{"formula": "tetragonal Co2O6SrZr", "sg": "P4/mmm", "xc": "PBEsol", "average volume per atom [Å3/atom]": 10.0}
{"formula": "hexagonal ordered W0.5Mo0.5S2", "sg": "P-6m2", "case": "+1.5% biaxial strain in the (0001) plane", "observed": "unstrained W0.5Mo0.5S2 (alloy, P63/mmc): band gap 1.4 eV (photoluminescence at ambient conditions)", "xc": "GW (G0W0@LDA)", "theoretical band-gap energy [eV]": 1.15}
{"formula": "rhombohedral ordered LiTa0.5Nb0.5O3", "sg": "R-3", "case": "+2% biaxial strain in the (0001) plane, other dimensions held", "xc": "SevenNet-l3i5 (machine-learned potential)", "strain-induced change in total energy [meV atom⁻¹]": 7.919, "average in-plane normal stress (+ tensile, − compressive) [GPa]": 5.447}
{"formula": "tetragonal ordered Cs0.5K0.5Os2O6", "sg": "I-4m2", "xc": "PBEsol", "E_f [eV atom⁻¹]": -1.29}
{"formula": "orthorhombic Al6PdZn", "sg": "Pmmm", "case": "-3% uniaxial strain along [100]", "xc": "PET-MAD-S 1.6 (machine-learned potential)", "average volume per atom [Å3/atom]": 15.0}
{"formula": "trigonal AlGaInP3", "sg": "P3m1", "case": "P3m1 order with 33% unlike pairs", "xc": "GFN1-xTB (tight binding)", "average volume per atom [Å3/atom]": 23.1}
{"formula": "NaSn2As2", "sg": "R-3m", "case": "+0.5% biaxial strain in the (0001) plane", "observed": "unstrained NaSn2As2 (R-3m): volume 25.55 Å³/atom (diffraction)", "xc": "BLYP", "average volume per atom [Å3/atom]": 29.6}
{"formula": "Al2PAs", "sg": "R3m", "xc": "GW (G0W0@PBE)", "theoretical direct band gap [eV]": 2.970}
{"formula": "rocksalt InTe", "case": "at 0.5 GPa", "xc": "r²SCAN+D3(BJ)", "N(E) within ~0.2 eV of EF [states/eV per atom]": 0.453, "Fermi-surface average of vF [10⁵ m/s]": 10.00}
{"formula": "rhombohedral AsClMg2", "sg": "R3m", "case": "on the lattice of Mg2PCl", "xc": "PBE+D3(BJ)", "remark": "without LO-TO splitting", "top zone-centre optical mode [cm^-1]": 368}
{"formula": "B3 AgCl", "case": "+1% uniaxial strain along [110]", "observed": "unstrained AgCl (Fm-3m): volume 21.33 Å³/atom (diffraction)", "xc": "GFN1-xTB (tight binding)", "average volume per atom [Å3/atom]": 27.7}
{"formula": "orthorhombic ordered Sc0.5Ga0.25Al0.25N", "sg": "Imm2", "xc": "PBEsol", "lattice constant a [angstrom]": 4.361, "b lattice parameter [angstrom]": 4.370, "cell length c [angstrom]": 17.10, "D_calc [g/cc]": 4.946, "average distance from each atom to its closest neighbor [angstrom]": 2.082, "smallest first-neighbour distance of scandium [angstrom]": 2.091}
{"formula": "t-Se", "observed": "a = 4.366, c = 4.954 Å (hexagonal A8), density 4.8 g/cm³ (hexagonal, 300 K)", "xc": "PBE+D3(BJ)", "lattice constant a [angstrom]": 4.057, "cell length c [angstrom]": 5.133, "D_calc [g/cc]": 5.378, "average distance from each atom to its closest neighbor [angstrom]": 2.442, "smallest first-neighbour distance of selenium [angstrom]": 2.442, "longest Se bond length in the first coordination shell [angstrom]": 2.442}
{"formula": "tetragonal HgS5Sn4", "sg": "I4/mmm", "xc": "PBE", "average volume per atom [Å3/atom]": 24.8}
{"formula": "S4SnTi", "case": "two-dimensional crystal, -2.4% biaxial strain in its plane", "xc": "PET-MAD-S 1.6 (machine-learned potential)", "strain-induced change in total energy [meV atom⁻¹]": 12.51, "average in-plane stress σ2D (+ tensile, − compressive) [N/m]": -2.374}
{"formula": "trigonal C4PbSi7", "sg": "P3m1", "xc": "rev-vdW-DF2", "N(E) within ~0.4 eV of EF [states/eV per atom]": 0.181}
{"formula": "SnAs2Se4", "case": "sheet", "xc": "HSE06", "remark": "doubtful: the step to a band edge, which was taken from another method's bands, may not hold here", "theoretical band-gap energy [eV]": 0.40}
{"formula": "orthorhombic Cl2Mg", "sg": "Pmma", "xc": "PBE+D3(BJ)", "static εr": 13.2}
{"formula": "trigonal AsBiS6SnTl2", "sg": "P3", "case": "on the lattice of K2BiAsSnS6", "xc": "r²SCAN", "electron effective mass m* [mₑ]": 0.42}
{"formula": "W7Mo", "sg": "P-4m2", "case": "+3% uniaxial strain along [110]", "xc": "r²SCAN", "average volume per atom [Å3/atom]": 16.3}
{"formula": "trigonal In3Ni2", "sg": "P-3m1", "xc": "r²SCAN", "N(E) within ~0.2 eV of EF [states/eV per atom]": 0.326}
{"formula": "low cristobalite (O2Si)", "case": "-1.2% biaxial strain in the (001) plane", "observed": "unstrained O2Si (cristobalite, P41212): density 2.3 g/cm³ (listed as specific gravity); unstrained O2Si (α-cristobalite, P41212): a = 4.97, c = 6.93 Å (298 K)", "xc": "PBE", "lattice constant a [angstrom]": 5.030, "cell length c [angstrom]": 7.093, "D_calc [g/cc]": 2.224, "average distance from each atom to its closest neighbor [angstrom]": 1.625, "smallest first-neighbour distance of silicon [angstrom]": 1.625, "longest Si bond length in the first coordination shell [angstrom]": 1.625}
{"formula": "B2 HfRu", "sg": "Pm-3m", "xc": "r²SCAN", "elastic modulus C44 [GPa]": 88.26, "isotropic Poisson ratio (VRH)": 0.279, "polycrystalline longitudinal elastic wave velocity vl [km/s]": 5.103, "shear sound speed (polycrystalline) [km/s]": 2.826, "Debye characteristic temperature from elastic data [K]": 366.0}
{"formula": "rhombohedral AlBiO3", "sg": "R3m", "observed": "AlBiO3 (perovskite, R3c): density 8.201 g/cm³ (from unit-cell volume)", "xc": "r²SCAN", "D_calc [g/cc]": 8.435, "average distance from each atom to its closest neighbor [angstrom]": 1.941, "lattice constant a [angstrom]": 5.369, "cell length c [angstrom]": 6.717, "average Bi-site bond length (3 nearest neighbors) [angstrom]": 2.257}